DFT results

LiAgGa2 in F-43m, no. 216 | r2SCAN+rVV10 | net magnetization 0.00 Bohr magnetons per atom
YWN2 in Pnma, (012) surface | r2SCAN | surface energy per unit area 1.80 J m-2
PbTeO4 in Pbcn, no. 60 | HSE06 | calculated VBM–CBM gap 3.34 eV
alpha-Fe2O3 in R-3c, interstitial He | r2SCAN | difference in total cell magnetic moment (with minus without one interstitial He atom) 0.00 μ_B
MgAl2GeN4 in Pmn21, no. 31 | r2SCAN | bulk modulus B 187 GPa
LaNi4Cu in P-6m2, no. 187 | r2SCAN | maximum atomic magnetic moment μ_max 0.34 μ_B | magnetic polarization J 0.14 T | abs(P(EF)) 55 % | energy of the lowest non-ferromagnetic order relative to the ferromagnetic state 13 meV per magnetic atom
Rb3Bi2I6Br3 in P-3m1, no. 164 | r2SCAN+rVV10 | mass per unit volume 4.62 g/cc | energy relative to competing phases 34 meV/atom | cohesion energy 2.59 eV per atom
(211)-oriented ZrNiAu surface in I4mm, no. 107, no spin | r2SCAN | surface energy per unit area 1.85 J m-2
Zn16Hf15VO48 in P1 | r2SCAN (remark: the magnetic order is undecided) | net magnetization 0.01 Bohr magnetons per atom
Cd15ZnSe16 in Im-3m, no. 229 | B3LYP | volume per atom 24.0 Å³/atom
(102)-oriented HfCuSiAs surface in P4/nmm, no. 129 | r2SCAN | WF 4.23 eV
(11-1)-oriented Gd24InGa7O48 surface in Cm, no. 8 | r2SCAN (remark: may be polar) | surface energy per unit area 1.31 J m-2
PbMg7Zn4O12 in P3m1, no. 156 | r2SCANh | calculated electronic band gap Eg with SOC included 2.40 eV | mass per unit volume 5.66 g/cc | energy relative to competing phases 186 meV/atom
SrPd5 in P6/mmm, no. 191 | LDA | net magnetization 0.00 Bohr magnetons per atom
MnPtAl in P63/mmc | r2SCAN | volume per atom 14.9 Å³/atom
(01-1)-oriented AgV2O6 surface in P-1, no. 2 | r2SCAN | surface energy per unit area 0.46 J m-2
KCuO2 in Cmcm, no. 63 | r2SCAN | formation energy -1.16 eV per atom
Ag2CdGeTeSe3 in Cm, no. 8 | r2SCAN+rVV10 | shear modulus μ 13 GPa | E 36 GPa
PtGa15Ge4Sb8Te4 in Cm, no. 8 | r2SCAN+rVV10 | formation energy -0.18 eV per atom
V2Se in P4/nmm, no. 129 | r2SCAN+rVV10 | mass per unit volume 6.30 g/cc | energy relative to competing phases 172 meV/atom | cohesion energy 4.73 eV per atom | Fermi-level density of states 0.51 per eV per atom
ZrTiZnN in Cmcm, no. 63, neutral vacant Zn site (VZn), Zn-rich | r2SCAN | defect formation energy 1.96 eV
CaNbPd6 in P4/mmm, (112) surface | r2SCAN | surface energy per unit area 1.56 J m-2
LaAgOS in P4/nmm, no. 129 | r2SCAN | ion-clamped dielectric constant (r²SCAN) 6.23
(001)-oriented MgNiGeO4 surface in Imma, no. 74 | r2SCAN+U (remark: may be polar) | surface energy per unit area 1.73 J m-2
ScAu2In in Fm-3m, (111) surface | r2SCAN | surface energy per unit area 1.07 J m-2
huanzalaite (MgWO4) | HSE06 | calculated minimum direct energy gap 4.93 eV [experiment: band gap 4.06 eV (wolframite, monoclinic)]
SrSn in Cmcm, no. 63 | r2SCAN | shear modulus μ 24 GPa | E 58 GPa
Ca3SnSe4 in P4/mmm, no. 123 | r2SCAN+rVV10 | shear modulus μ 34 GPa | E 83 GPa
Ca3PdAs2 in Pnma, no. 62 | r2SCAN+rVV10 | net magnetization 0.00 Bohr magnetons per atom
RbLaW2O8 in C2/m, no. 12 | HSE06 | calculated minimum direct energy gap 5.22 eV
KBO2 in R-3c, no. 167 | r2SCAN | bulk modulus B 38 GPa
MnFe4Ga in P-1, no. 2 | r2SCAN | maximum atomic magnetic moment μ_max 3.43 μ_B | magnetic polarization J 2.15 T | abs(P(EF)) 42 % | energy of the lowest non-ferromagnetic order relative to the ferromagnetic state 59 meV per magnetic atom